compound & space group & theory & Hubbard-I f-ion valence & energy to transfer an electron from the valence band to the f shell (Hubbard-I) [eV] \\
\hline
Li$_2$PrAlO$_4$ & #121 & the Hubbard-I limit (on PBEsol, with multiplets scaled to measurement) & 3 & 5.6 \\
rhombohedral perovskite praseodymium orthoaluminate & - & the Hubbard-I limit (on PBEsol, with multiplets scaled to measurement) & 3 & 5.4 \\